Computed values

Au2 Y1 (I4/mmm, tetragonal), constrained to the HfAu2 lattice by PET-OMAD-S (machine-learned potential) -> Hill-averaged shear modulus G_H 62.43 GPa, modulus of elasticity (Hill average) 169.0 GPa, elastic stiffness constant C11 218.9 GPa, elastic stiffness constant C12 186.0 GPa, elastic stiffness constant C13 147.3 GPa, elastic stiffness constant C33 350.1 GPa
Ag1 Ge1 Hf1 (P-6m2, hexagonal) by mBEEF (remark: doubtful) -> mean Fermi speed 3.270 10⁵ m/s
Ge1 Si2 (Imma, orthorhombic), under an applied pressure of 2 GPa by r²SCAN -> longest Ge–neighbour distance in the first coordination sphere 2.416 angstrom, ΔV/V -2.117 %
Bi1 Br3 (C2/m, monoclinic) by HSE -> calculated band gap 3.5 eV
Bi1 Cs1 F6 K2 (R3, rhombohedral) by HSE -> calculated smallest valence-to-conduction band gap at the same k-point 6.269 eV
Ag3 Al4 Ni1 (P4/mmm, tetragonal) by optB86b-vdW+SOC -> calculated band gap 0.0 eV
BaInGeH (P3m1), on the lattice of SrInGeH by GGA-PBEsol -> calculated band gap 0.6 eV
Ba2 S4 Si1 (Ama2, orthorhombic) by r²SCAN -> static dielectric constant κ 11
CuGaSeTe (I212121), +2.4% biaxial strain in the (100) plane, other dimensions held by HSE -> calculated smallest valence-to-conduction band gap at the same k-point 1.028 eV, energy difference ΔE with respect to the unstrained lattice 9.674 meV atom⁻¹, avg. in-plane stress (+ = tension) 2.710 GPa; vs experiment: CuGaSeTe (I-42d): band gap 1.4 eV (film, optical transmittance and reflectance)
BaCuF4 (P4/mbm) by GGA-PBEsol -> bulk elastic modulus 60 GPa
Ag2 Al1 B1 Se2 Te2 (C2, monoclinic) by PET-OMAD-S (machine-learned potential) -> cell volume per atom 24 A^3/atom
Cd2 Hg1 Se3 (Cc, monoclinic), +0.75% biaxial strain parallel to (001) by HSEsol -> cell volume per atom 28 A^3/atom
InAl2PAs2 (I-4m2), at 1 GPa by DSH -> calculated smallest valence-to-conduction band gap at the same k-point 2.152 eV
Ba1 O9 Sr2 Y4 (R3, rhombohedral) by SevenNet-l3i5 (machine-learned potential) -> elastic stiffness constant C44 35.36 GPa, maximum phonon frequency at Γ (simulation cell) 615.2 cm^-1, E_mix (ref. Sr3Y4O9 and Ba3Y4O9, both R3) 1.691 meV atom⁻¹, VRH Poisson's ratio 0.306, polycrystalline longitudinal sound velocity 5.830 km s⁻¹, v_t (polycrystal) 3.085 km s⁻¹
Ga2BP3 (P3m1) by GGA-PBEsol -> formation energy -0.2 eV per atom
Ca1 Ir2 Zr1 (P4/mmm, tetragonal) by SOGGA -> lowest zone-centre optic mode frequency (negative when imaginary) 91.42 cm^-1
As1 Cd4 Cs2 K2 P3 (Cm, monoclinic) by PET-MAD-S 1.6 (machine-learned potential) -> v_t (polycrystal) 2.214 km s⁻¹, Debye temperature Θ_D from the average sound velocity 233.1 K
Pt2S3Se (Pm) by vdW-DF-cx -> cell volume per atom 18 A^3/atom
Al7P4SbAs2 (P1) by r²SCAN -> cell volume per atom 22 A^3/atom
Hf1 Te2 (P6_3mc, hexagonal), under an applied pressure of 6 GPa by r2SCAN+D3(BJ) -> unit-cell edge length a 3.810 angstrom, lattice parameter c 12.87 angstrom, crystallographic density D_x 8.906 g/cm³, average distance from each atom to its closest neighbor 2.826 angstrom, minimum distance from Hf to its nearest neighbors 2.822 angstrom, longest Hf–neighbour distance in the first coordination sphere 2.834 angstrom
ZrPt2In (Pmmm) by GGA-PBEsol -> DOS within ~0.2 eV of E_F 0.552 states/eV per atom, mean Fermi speed 4.071 10⁵ m/s, Drude plasma energy ħω_p averaged over directions 4.083 eV, intraband plasma frequency ω_p (E ∥ ab) 4.400 eV, intraband plasma energy for polarisation parallel to the c axis 3.359 eV, ⟨ρλ⟩ (orientational average) 15.60 10⁻¹⁶ Ω m²
Ba1 Ca1 Se4 Sr2 (Cmmm, orthorhombic), -0.75% biaxial strain parallel to (010) by r²SCAN -> unit-cell edge length a 8.829 angstrom, unit-cell edge length b 12.60 angstrom, lattice parameter c 4.406 angstrom, crystallographic density D_x 4.530 g/cm³, average distance from each atom to its closest neighbor 3.072 angstrom, minimum distance from Sr to its nearest neighbors 3.120 angstrom
SrAs2 (P21/m) by GGA-PBEsol -> cell volume per atom 25 A^3/atom
Cd2ZnSSe2 (Imm2) by Stillinger-Weber (force field) -> lowest zone-centre optic mode frequency (negative when imaginary) 90.89 cm^-1
Ca3 Ni2 O5 (Immm, orthorhombic) by PET-OMat-S (machine-learned potential) -> lowest zone-centre optic mode frequency (negative when imaginary) 73.53 cm^-1
Mg1 O3 Si1 (Pmma, orthorhombic) by r2SCAN+rVV10 -> hole effective mass m_h* harmonically averaged over directions 1.969 m_0
Ba1 Cd2 F8 Sr1 (Cm, monoclinic) by HSE -> calculated band gap 5.7 eV
Ir1 Ru7 (Fmm2, orthorhombic) by GGA-PBEsol -> cell volume per atom 13 A^3/atom
Pt2 S6 Se1 Sn2 Te1 (Cm, monoclinic) by rVV10 -> lowest zone-centre optic mode frequency (negative when imaginary) 64.82 cm^-1
Co2 Mn1 Ni2 (C2/m, monoclinic) by MEAM (force field) -> Hill-averaged shear modulus G_H 72.71 GPa, modulus of elasticity (Hill average) 192.6 GPa, maximum phonon frequency at Γ (simulation cell) 290.8 cm^-1, VRH Poisson's ratio 0.324, polycrystalline longitudinal sound velocity 5.703 km s⁻¹, v_t (polycrystal) 2.909 km s⁻¹
La1 Os1 Si3 (I4mm, tetragonal) by SCAN+rVV10 -> cell volume per atom 18 A^3/atom
Ga2 S2 Te1 (Cc, monoclinic), uniaxial strain ∥ [100]: +1.5% by GGA-PBEsol -> lowest zone-centre optic mode frequency (negative when imaginary) 50.28 cm^-1